Calculated properties

| Formula | Space group | System | Functional | Remark | Calculated lowest direct band-gap energy E_dir [eV] | measured |
|---|---|---|---|---|---|---|
| (110)-oriented AgC2K surface | P4/mmm | 9.0 Å thick film | r2SCAN | - | 2.700 | - |
| (110)-oriented AsGaInSb surface | P2221 | 17.3 Å thick film | PBEsol+D3(BJ) | - | 0.410 | - |
| In2AlPSb2 | I-4m2 | - | HISS+SOC | - | 1.012 | - |
| gallium telluride (GaTe) | R-3m | - | GAM | - | 0.621 | GaTe (P63/mmc): smallest direct gap 1.45 eV (film, optical transmission) |
| I5InTl4 | - | (010)-cut slab, thickness ≈ 10 Å, Na substituted for the outermost In | HSE06 | - | 2.621 | - |
| (100)-oriented Ca2MgS3 surface | Immm | 11.6 Å thick film | HISS | - | 3.169 | - |
| (110)-oriented ordered Hf0.5Zr0.5Ga surface | I41md | 4.1 Å thick film | r2SCAN | doubtful: the gap is so narrow that the bands may be crossed or inverted | 0.017 | - |
| baryte (barium sulfate) | - | (100)-oriented surface, 13.3 Å thick film | optB88-vdW | doubtful | 5.160 | - |
| Sr2ZnPBi | P21/m | (010) surface, 8.9 Å film | HISS+SOC | - | 1.245 | - |
| (010)-oriented Cd2Pb2S3Te surface | Cm | 10.2 Å thick film | HSEsol+SOC | doubtful: the cells may differ in a second way, such as a distortion that only some of them made, so their differences needn't come from the stated change | 1.480 | - |
| indium phosphide (InP) | - | (100)-cut slab, slab thickness of about 14 Å | HISS | - | 2.175 | - |
| ordered HgS0.5Se0.5 | I-42d | - | HISS | - | 0.410 | - |
| (001)-oriented Br4I2K2Ti surface | C2/m | 18.7 Å thick film | HSE06 | - | 2.428 | - |
| BaAgSF | P4/nmm | - | r2SCAN | - | 1.905 | - |
| TlTaSe3 | Pnma | - | r2SCAN | - | 0.554 | - |
| (10-10)-oriented AgCl6Rb2Rh surface | P-3m1 | 12.0 Å thick film | PBEsol | - | 1.460 | - |
| (110)-oriented Ga2SnTe surface | I-42d | 13.1 Å thick film | HSE06 | - | 1.052 | - |
| KInTe2 | I4/mcm | - | HSE06 | - | 2.066 | - |
| InGaAl2P4 | I-42m | - | HSE12 | - | 2.678 | - |
| InMg2NaSe4 | I-42m | - | HSE06 | - | 2.968 | - |
| rubidium triiodide (RbI3) | Pnma | (010)-oriented surface, 13.1 Å thick film | HSE06 | - | 2.833 | - |
| Bi2S2Se | Immm | - | HISS | - | 1.668 | - |
| CdHg4Se2Te3 | R3m | (11-20) surface, 9.0 Å film | HSE06 | doubtful: the cells may differ in a second way, such as a distortion that only some of them made, so their differences needn't come from the stated change | 1.422 | - |
| ordered MoSe1.75S0.25 | R3m | ultrathin sheet, thickness of 2 layers | HSEsol | - | 1.908 | - |